Pd2LaP2 (I4/mmm), +1.2% biaxial strain in the (001) plane
functional: rev-vdW-DF2
calculated energy band gap: 0.00 eV

BiSbSe2Te (R3m)
functional: LDA
bulk modulus: 45 GPa
experiment: BiSbSe2Te (alloy, R-3m): bulk modulus = 46.5 GPa (high-pressure X-ray diffraction)